DFT results

Formula, Symmetry, Method, Remark, E_form [eV/atom], experiment
MgLu3O, Pm-3m, r2SCAN, -, -1.23, -
BaCuAs, P-6m2, HSE06, -, -0.92, -
Pb₄CdHgS₄Se₂, "P1, triclinic", PBEsol, -, -0.44, -
LiIrS2, P-3m1, RPA@r2SCAN, -, -0.91, -
MgHg2Zn2S5, I-4m2, r2SCAN, -, -0.80, -
Ba₃PbSbSe₂Br, "Immm, orthorhombic", HSE06, -, -1.60, -
stannite Cu₂HgSnS₄, -, r2SCAN, -, -0.41, -
In₃Al₂As₃Sb₂, "R3m, rhombohedral", r2SCAN, -, -0.34, -
ZrRuIrSi₂, "I4̄m2, tetragonal", SevenNet-0 (machine-learned potential), -, -0.90, -
ZrTiCu, "P4/mmm, tetragonal", HSE06, -, -0.08, -
TiGeO₄, "C2/m, monoclinic", HSE06, -, -2.41, -
YAuAgIn, "F4̄3m, cubic", PET-OMat-S (machine-learned potential), -, -0.56, -
ScAuS₂, "R3m, rhombohedral", MACE-MPA-0 (machine-learned potential), -, -1.11, -
Mo3S5Te, P31m, rSCAN, doubtful: it includes the strain energy of another functional's geometry, -0.68, -
Hf₃Se₄Te₂, "P3m1, trigonal", r2SCAN+rVV10, doubtful: it includes the strain energy of another functional's geometry, -1.35, -
Ni₂CuAl, "I4̄m2, tetragonal", BLYP, -, -0.32, "Ni2CuAl (alloy, Pm-3m): formation enthalpy = -155.6 kJ/mol (high-temperature direct reaction calorimetry)"
Mo₄VRu, "P4/mmm, tetragonal", SevenNet-0 (machine-learned potential), -, -0.09, -
Ba₂CrTaO₆, "Fm3̄m, cubic", r2SCAN, not the ground state, -3.12, -
Li₂LaS₃, "P3̄m1, trigonal", HSE06, -, -1.43, -
YZrInGa, "P4mm, tetragonal", r2SCAN, -, -0.53, -
SiTeS, "I2₁2₁2₁, orthorhombic", LDA, -, -0.33, -
BiSbSeTe₂, "R3̄m, rhombohedral", SCAN+rVV10, -, -0.19, -
K₂AlTlTe₄, "I4̄2m, tetragonal", HSE06, -, -0.77, -
NaBa2SbO, P4/mmm, MS1, -, -1.60, -